First-principles data

compound  symmetry  case  theory  remark  top zone-centre optical mode [cm⁻¹]  observed
orthorhombic Ge3 Y1  No. 63  -2% uniaxial strain parallel to [010]  r²SCAN  without LO-TO splitting  267  -
orthorhombic Cr1 Pt4 V1  No. 47  +3% uniaxial strain parallel to [010]  SevenNet-l3i5 (machine-learned potential)  without LO-TO splitting  225  -
rhombohedral Sb2 Se2 Te1  No. 166  -1% uniaxial strain parallel to [112̄0]  PET-OMat-S+D3(BJ) (machine-learned potential)  without LO-TO splitting  180  -
tetragonal Ge1 Mg1 Se4 Zn1  No. 82  -  r²SCAN  without LO-TO splitting  284  -
LiSO3F  C2/m  +1.5% biaxial strain in the (001) plane, other dimensions held  HSE06+D3(BJ)  without LO-TO splitting  1368  -
tetragonal Mg1 Se5 Zn4  No. 119  -  PET-MAD-S 1.6 (machine-learned potential)  without LO-TO splitting  338  -
tetragonal Al1 As1  No. 136  -  r²SCAN  without LO-TO splitting  379  Al1 As1 (zinc blende, F-43m): highest zone-centre phonon 363 cm⁻¹ (Raman)
CaGa2As2O7  R32  -  MACE-MPA-0 (machine-learned potential)  without LO-TO splitting  879  -
orthorhombic Ru3 Sc2 Si3 Ta1  No. 38  -  GGA-PBEsol  without LO-TO splitting  427  -
BaCaZnAu2  I-4m2  -  GGA-PBEsol  without LO-TO splitting  206  -
hexagonal Al5 Ru3  No. 187  -  HSE  without LO-TO splitting  417  -
monoclinic Hg3 Pb1 Se3 Te1  No. 8  -  r²SCAN  without LO-TO splitting  183  -
InAl4P4Sb  R3m  -1.5% uniaxial strain along [11-20]  r²SCAN  without LO-TO splitting  467  -
GdSnN  P4/nmm  -  HSEsol  without LO-TO splitting  539  -
tetragonal Ni1 Ru2 Y3  No. 123  -  SevenNet-0 (machine-learned potential)  without LO-TO splitting  190  -
LiAu2SbS4  I-4  on the lattice of LiAg2SbS4  PET-OMat-S (machine-learned potential)  without LO-TO splitting  315  -
ScAgAlSn  Pmmm  on the lattice of ScAgGaSn  GGA-PBEsol  without LO-TO splitting  279  -
1T-PtSe₂  No. 164  +1.5% uniaxial strain parallel to [112̄0]  HSE06+D3(BJ)  doubtful: it relaxed to a cell whose proportions differ from the given one's by over 8%; without LO-TO splitting  240  -
orthorhombic Ca1 Sc1 Zn4  No. 47  -2% isotropic strain within the (001) plane  PET-MAD-S 1.6 (machine-learned potential)  without LO-TO splitting  242  -
Au2SbTe  Amm2  -  GGA-PBEsol  without LO-TO splitting  163  -
orthorhombic S3 Se1 Zn4  No. 38  -  r²SCAN  without LO-TO splitting  324  -
cubic Nb1 O12 Rb4 Ta3  No. 229  -  GGA-PBEsol  without LO-TO splitting  832  -
tetragonal Ge1 Lu2 Mo1 O8  No. 82  -  PET-MAD-S 1.6 (machine-learned potential)  without LO-TO splitting  852  -
ZnO  F-43m  -2.4% uniaxial strain along [110], other dimensions held  Tersoff (force field)  without LO-TO splitting  685  ZnO (P63mc): highest zone-centre phonon 552 cm⁻¹ (the silent B1 mode, at 10 K, by inelastic neutron scattering, on a single crystal)